Relaxed structures from a DFT study of Si on Sr's site in SrBi2Ta2O9 (Cmc21)

They can include metastable forms and reference structures, such as a clean host or a free molecule. Learned potentials proposed many of the starting structures, and made any amorphous part.

A periodic cell (16 Bi, 72 O, 1 Si, 7 Sr and 16 Ta atoms, charge +1, net moment 1 μB), relaxed in DD-RSH-CAM with forces of up to 0.12 eV/Å left:
112
Lattice="0 0 -11.1166 0 11.1055 -5.5583 12.5713 -2.7764 0" pbc="T T T"
O 10.332 8.36 -15.471
O 1.673 8.483 -15.44
O 6.243 8.453 -15.178
O 8.706 4.548 -14.191
O 0.027 6.753 -14.192
O 3.887 7.339 -14.174
Ta 10.545 4.223 -14.06
Ta 2.052 6.919 -14.015
Sr 0.007 9.752 -14.034
Bi 4.842 3.84 -13.491
Bi 7.511 6.712 -13.438
Bi 4.983 9.513 -13.44
O 1.993 5.411 -12.804
O 10.806 8.381 -12.774
O 10.618 2.829 -12.731
O 10.923 5.584 -12.722
O 1.677 8.256 -12.631
O 6.202 2.599 -12.382
O 6.193 8.146 -12.375
O 6.303 5.408 -12.273
O 1.265 2.032 -11.921
O 3.753 3.658 -11.591
O 8.65 1.199 -11.46
O 8.71 6.715 -11.477
O 3.899 9.443 -11.475
Ta 10.475 1.394 -11.262
Ta 10.533 7 -11.274
Ta 2.045 9.692 -11.277
Sr 12.546 4.177 -11.236
O 0.028 4.39 -11.247
O 0.033 9.92 -11.232
Ta 1.981 4.13 -11.145
Bi 7.425 -1.299 -10.793
Si 0.832 0.907 -10.804
Bi 5.089 1.533 -10.773
Bi 7.481 4.311 -10.721
Bi 5.083 7.067 -10.737
O 2.256 0.27 -10.188
O 10.522 2.888 -9.96
O 2.142 5.665 -10.023
O 10.503 8.421 -9.982
O 10.85 5.633 -9.913
O 10.67 0.137 -9.838
O 1.77 8.421 -9.846
O 6.204 2.946 -9.65
O 6.373 0.14 -9.64
O 2.019 3.055 -9.573
O 6.355 5.718 -9.595
O 6.258 8.451 -9.617
O 0.188 1.264 -9.326
Ta 10.406 -1.33 -8.555
O 0.036 6.77 -8.606
Sr 12.554 1.428 -8.459
Ta 10.516 4.215 -8.488
O 8.695 4.573 -8.522
Ta 2.083 6.924 -8.505
Sr 12.567 6.944 -8.505
O 3.916 7.354 -8.497
O 8.63 -1.077 -8.39
Ta 2.226 1.497 -8.363
O 4.027 1.628 -8.314
Bi 5.042 9.406 -7.994
Bi 7.537 1.129 -7.928
Bi 7.552 6.663 -7.924
Bi 4.996 3.952 -7.836
O 1.878 -0.055 -7.273
O 11.003 -0.035 -7.167
O 10.587 2.776 -7.177
O 2.031 5.458 -7.205
O 10.418 8.275 -7.218
O 10.992 5.608 -7.099
O 1.611 2.65 -6.993
O 1.621 8.256 -7.03
O 6.296 -0.132 -6.779
O 6.245 2.576 -6.792
O 6.328 5.354 -6.808
O 6.295 8.19 -6.796
O 8.711 0.987 -5.895
O 3.879 3.755 -5.877
O 8.661 6.567 -5.8
O 4.003 9.286 -5.785
Ta 2.217 9.579 -5.797
Ta 10.529 1.366 -5.722
Sr 12.565 4.107 -5.697
O 0.023 4.385 -5.736
Ta 10.415 6.995 -5.713
O 0.166 10.583 -5.723
Sr 12.544 -1.403 -5.614
Ta 2.045 4.157 -5.644
Bi 5.101 1.493 -5.248
Bi 7.594 -1.214 -5.101
Bi 7.512 4.29 -5.061
Bi 5.027 7.067 -5.079
O 10.879 0.046 -4.352
O 2.112 0.141 -4.438
O 10.522 2.821 -4.41
O 2.111 5.666 -4.443
O 10.984 5.659 -4.402
O 1.69 2.911 -4.159
O 6.342 0.118 -4.055
O 6.213 2.853 -4.051
O 6.323 5.674 -4.027
O 8.669 -0.997 -3.074
O 12.565 -1.608 -3.048
Ta 10.515 -1.345 -2.866
Ta 2.003 1.268 -2.903
Sr 12.487 1.442 -2.918
O 3.755 1.909 -2.765
Bi 7.545 1.186 -2.368
O 2.227 -0.285 -1.796
O 10.812 0.063 -1.599
O 6.329 -0.148 -1.24

A periodic cell (16 Bi, 72 O, 8 Sr and 16 Ta atoms), relaxed in DD-RSH-CAM:
112
Lattice="0 0 -11.1166 0 11.1055 -5.5583 12.5713 -2.7764 0" pbc="T T T"
O 1.685 8.346 -15.456
O 10.516 8.362 -15.502
O 6.23 8.51 -15.125
O 3.896 7.296 -14.155
O 8.679 4.538 -14.145
O -0.001 6.712 -14.115
Ta 10.513 4.178 -14.022
Ta 2.065 6.955 -14.027
Sr 0.004 9.735 -14.033
Bi 5.024 3.961 -13.398
Bi 7.545 6.732 -13.403
Bi 5.042 9.525 -13.403
O 10.522 2.739 -12.724
O 2.054 5.517 -12.722
O 10.899 5.522 -12.676
O 1.682 8.3 -12.676
O 10.534 8.29 -12.73
O 6.224 2.588 -12.342
O 6.345 5.369 -12.343
O 6.232 8.147 -12.339
O 8.678 1.03 -11.377
O 3.894 3.791 -11.385
O 8.682 6.573 -11.381
O 3.898 9.35 -11.373
O 0.001 4.39 -11.324
O 0.005 9.935 -11.317
Sr 0.009 1.367 -11.246
Ta 10.512 1.377 -11.243
Sr 12.569 4.148 -11.245
Ta 2.06 4.153 -11.247
Ta 10.514 6.932 -11.247
Ta 2.065 9.703 -11.245
Bi 7.533 -1.192 -10.632
Bi 5.022 1.582 -10.614
Bi 7.547 4.358 -10.61
Bi 5.043 7.137 -10.634
O 10.518 8.361 -9.951
O 2.064 0.022 -9.938
O 10.892 0.021 -9.898
O 1.687 2.795 -9.901
O 10.517 2.806 -9.942
O 2.063 5.577 -9.937
O 10.886 5.575 -9.896
O 1.69 8.346 -9.898
O 6.338 0.174 -9.563
O 6.227 2.957 -9.561
O 6.344 5.73 -9.56
O 6.236 8.504 -9.557
O 8.68 -1.02 -8.579
O 0.012 1.162 -8.558
O 3.895 1.754 -8.593
O 8.678 4.518 -8.597
O 0 6.714 -8.561
O 3.896 7.303 -8.588
Ta 10.508 -1.373 -8.469
Ta 2.058 1.398 -8.465
Sr 0.001 4.179 -8.466
Ta 10.515 4.176 -8.467
Ta 2.066 6.952 -8.466
Sr 0.003 9.734 -8.466
Bi 7.555 1.19 -7.84
Bi 5.036 3.968 -7.845
Bi 7.544 6.75 -7.841
Bi 5.033 9.52 -7.849
O 2.054 -0.036 -7.161
O 10.525 2.735 -7.166
O 2.049 5.515 -7.161
O 10.529 8.284 -7.173
O 10.903 -0.034 -7.117
O 1.684 2.749 -7.117
O 10.895 5.52 -7.113
O 1.677 8.298 -7.117
O 6.345 -0.177 -6.783
O 6.233 2.595 -6.775
O 6.349 5.37 -6.784
O 6.234 8.15 -6.785
O 8.681 1.01 -5.83
O 12.569 1.609 -5.763
O 3.896 3.798 -5.813
O 8.68 6.583 -5.82
O 3.897 9.349 -5.823
O 0.004 9.94 -5.76
Sr 12.57 -1.411 -5.688
Ta 10.517 1.378 -5.687
Ta 2.067 4.153 -5.687
Sr 0.004 6.923 -5.686
Ta 10.513 6.929 -5.688
Ta 2.066 9.705 -5.69
Bi 7.553 -1.197 -5.059
Bi 5.04 1.578 -5.065
Bi 7.541 4.357 -5.063
Bi 5.032 7.135 -5.063
O 2.062 0.024 -4.378
O 10.507 2.804 -4.384
O 2.053 5.575 -4.379
O 10.891 0.021 -4.337
O 1.687 2.791 -4.341
O 10.889 5.575 -4.341
O 6.349 0.175 -4.005
O 6.238 2.949 -4.002
O 6.344 5.731 -4.01
O 8.683 -1.035 -3.04
O 0.001 1.158 -3.002
O 3.895 1.747 -3.025
Ta 10.518 -1.376 -2.906
Ta 2.064 1.4 -2.913
Sr 0.006 4.181 -2.909
Bi 7.537 1.203 -2.281
O 2.047 -0.039 -1.605
O 10.893 -0.032 -1.554
O 1.672 2.747 -1.561
O 6.355 -0.189 -1.226
